Computed values

According to DFT-r2SCAN, Sc_Y^{0} (site 2 of 2) in Al1 O6 Sc1 Y2 (R3) (supercell of 40 atoms) has a mean radial shift ⟨Δr⟩ of the defect's first neighbours (negative if inward) of -0.090 Å and a max. displacement of host atoms of 0.159 Å.
According to HSE06@PBE, V_Te^{0} (6-fold site) in a sheet of ordered Sb2S1.5Te1.5 (supercell of 20 atoms) has an E_vac − E_CBM of 4.34 eV.
At the PET-MAD-S 1.6 (machine-learned potential) level, Cs2 F6 Mg1 Zn1 (Fm-3m) shows a polycrystalline transverse sound velocity of 2.607 km s⁻¹ and an elastic-constant Debye temperature TD of 352.3 K.
At the DFT-PBEsol level, Al4 Cu1 Ru1 (I422) shows a N(E) within ~0.2 eV of EF of 0.495 states/eV per atom.
According to DFT-HSE06, the (110) surface of zinc-blende AlP (F-43m) (7.8 Å film) has a calculated band-gap energy of 2.17 eV. When bulk AlP (zincblende, F-43m) is measured, the band gap is 2.52 eV (300 K, indirect).
At the DFT (LDA) level, a neutral B interstitial in B20 CoSi (P213) (32-atom cell, Si-rich) (remark: doubtful: it includes the strain energy of another functional's geometry) shows a defect formation enthalpy ΔHf of 2.87 eV.
According to DFT-PBE, the (010) surface of HfTiSi2 (P21/m) (3.7 Å film) has a γ_surf of 1.89 J m-2.
According to DFT-PBE, Mg_Ti (15-fold site) in Co2 Ni1 Si3 Ti3 (Amm2) (on 1 of 12 sublattice sites) has an a-axis length of 3.717 Å, a lattice constant b of 10.45 Å, a c-axis length of 6.074 Å, an average distance from the impurity site to the 15 nearest atoms of 2.854 Å and a relative variation of the volume per atom of 0.490 %.
According to DFT-PBEsol, the (001) surface of tetragonal WSi2 (I4/mmm) (7.8 Å film) has a work function Φ of 4.56 eV. Experiment gives WSi2 (I4/mmm) a work function of 4.7 eV (300 K).
At the DFT-r2SCAN level, V_Si^{0} in C2 Si1 Ta1 (P3m1) (supercell of 36 atoms) shows a mean radial shift ⟨Δr⟩ of the defect's first neighbours (negative if inward) of 0.400 Å and a max. displacement of host atoms of 0.418 Å.
At the DFT-HSE06 level, a neutral O vacancy (site 2 of 9) in rhombohedral Ca3SiO5 (R3m) (27-atom cell) shows a calculated max. energy gap near EF of 3.510 eV and a calculated E_gap (HOMO-LUMO) of 3.510 eV.
At the PBE+D3(BJ) level, Bi_Te (6-fold site) in Bi2Te3-type In2Te3 (with 4.76% bismuth) shows a N(E) within ~0.4 eV of EF of 0.371 states/eV per atom.
At the PET-MAD-S 1.6 (machine-learned potential) level, Si4 Ti1 V1 (C2/m) shows a VRH shear modulus G of 99.03 GPa, a VRH-averaged elastic modulus E of 241.8 GPa and a highest Γ-point phonon frequency of the simulation cell of 476.4 cm-1.
At the DFT-PBEsol level, Ag_Ni (next to 4 Fe, 4 Mn and 4 Ni) in Fe3 Mn2 Ni7 (Fmmm) (with 4.76% silver) shows a N(E) within ~0.4 eV of EF of 1.070 states/eV per atom, a near-EF spin polarization of -10.31 %, a total magnetization of the cell of 53.33 μB and a maximum spin magnetic moment on a single atom of 2.834 μB.
According to MACE-MPA-0+D3(BJ) (machine-learned potential), HfTi3O8 (Immm) has a formation energy per atom of -3.34 eV atom⁻¹.
According to DFT-r2SCAN, Mg1 Mn1 O8 Rh4 (F-43m) has a calculated band-gap energy of 1.23 eV.
At the r2SCAN+D3(BJ)-ATM level, a (10-10)-oriented Mo1 N1 surface (P63/mmc) (thickness t = 4.9 Å) shows a calculated band-gap energy of 0.00 eV. Experimentally, bulk Mo1 N1 (phase not stated) has a band gap of 0 eV (a metal, no gap).
At the PBE+D3 level, I_Te in a sheet of Bi1 Sb1 Se2 Te1 (with 25% iodine) shows a work function Φ of 4.57 eV.
At the rVV10 level, a sheet of Sb1 Sc1 Se1 Te2 (R3m) (1 layer thick) shows an average electron effective mass of 0.26 m0.
At the AM05 level, a neutral S vacancy in Pb2CdS2Se (P-3m1) (24-atom cell, from the pure elements) (remark: doubtful: it includes the strain energy of another functional's geometry) shows a defect formation enthalpy ΔHf of 2.26 eV.
At the DFT (LDA) level, a neutral Te vacancy (site 2 of 4) in Cd3SeTe2 (P3m1) (36-atom cell, from the pure elements) (remark: doubtful: it includes the strain energy of another functional's geometry) shows a defect formation enthalpy ΔHf of 2.84 eV.
At the PET-OMat-S (machine-learned potential) level, Al2 Nb1 Ni1 (I-4m2) shows a formation energy per atom of -0.28 eV atom⁻¹.
At the DFT (LDA) level, In substituting for Ge in Ge3Si3N8 (R3) (1 in 6) shows a substitution energy E_sub of 2.61 eV.
At the DFT-PBE level, Fe1 Ni1 Pt1 (P3m1) shows a formation energy per atom of -0.07 eV atom⁻¹.
At the HSE06@PBE level, a sheet of ordered In0.5Ga0.5Se (P3m1) (1 layer thick) (remark: doubtful) shows an E_vac − E_CBM of 3.93 eV.
According to DFT-r2SCAN, ilmenite-type CoTiO3 has a net magnetic moment μ of 0.60 μ_B/atom.
According to DFT-PBEsol, a (100)-oriented ordered Sn0.25Si0.25Ge0.5 surface (Pmn21) (8.2 Å thick hydrogen-passivated film) has an ionization energy of 4.53 eV.
According to PBE0@PBE, the (11-20) surface of InAlN2 (P3m1) (8.3 Å film) has a calculated direct gap Eg,dir of 2.793 eV. Experimentally, Al0.5In0.5N (alloy, wurtzite, P63mc) has an optical gap of 2.56 eV (film, sputtered on sapphire, degenerate n-type 10^20-10^21 cm-3, Burstein-Moss shifted).
At the DFT-r2SCAN level, a (11-20)-oriented Au1 Pt1 surface (P-6m2) (thickness t = 9.7 Å) shows a work function Φ of 5.18 eV.
At the PET-OMAD-S (machine-learned potential) level, a (111)-oriented Ag1 Al3 surface (Pm-3m) (thickness t = 4.7 Å) shows a γ_surf of 0.74 J m-2.
At the DFT-PBE level, zinc-blende InSb (F-43m) shows a V/N of 36.4 Å³ per atom. As measured, it has a volume of 34.12 Å³/atom (diffraction).
At the WC level, a (110) film of LaSe (about 8 Å thick, with Lu for the outermost La) shows a work function Φ of 3.37 eV.